First-principles data

1. AgAl (space group R-3m, #166), biaxially strained by +1.2% in the (0001) plane: PET-OMAD-S (machine-learned potential) energy relative to the unstrained cell 3.873 meV/atom, mean in-plane stress, positive in tension 2.915 GPa
2. AgAlZr2O6 (space group P4/mmm), on the lattice of AgAlTi2O6: DFT (PBE) mean distance to the nearest neighbour 2.058 Å, mean distance from the Zr site to its 6 nearest neighbours 1.959 Å
3. ordered Al0.5In1.5O3 (space group R3, #146): DFT-LDA calculated band gap 1.40 eV
4. RuCoNi (space group C2/m, #12), ε_[010] = +3%, uniaxial: vdW-DF-C09 density of states within about 0.2 eV of the Fermi level 1.517 states/eV per atom, spin polarisation near the Fermi level -18.90 %, largest spin moment on one atom 1.433 μB
5. MnSb2F12, 2D slab, uniaxial ΔL/L0 = -0.75% along the in-plane direction orthogonal to a shortest lattice vector: r²SCAN+rVV10 largest spin moment on one atom 4.253 μB
6. HfWN2 (space group P-6, #174), biaxially strained by +1.5% in the (0001) plane: PET-MAD-S 1.6 (machine-learned potential) energy relative to the unstrained cell 8.929 meV/atom, mean in-plane stress, positive in tension 8.271 GPa
7. ScTi4TaGa8 (space group C2/m, #12): DFT (PBE) volume 16.6 Å³/atom
8. P2TeO8 (space group Pnnm): DFT (PBE) volume 12.9 Å³/atom
9. half-Heusler MgNiBi (space group F-43m, #216): DFT (PBEsol) volume 19.6 Å³/atom
10. EuBi3 (space group P4/mmm, #123): DFT (PBEsol) density 10.85 g/cm³
11. galena (PbS): DFT (PBEsol) volume 25.7 Å³/atom; vs measured: volume 25.86 Å³/atom (120 K, diffraction)
12. TiMoSe4, sheet, on the lattice of WMoSe4: DFT (PBE) work function 5.45 eV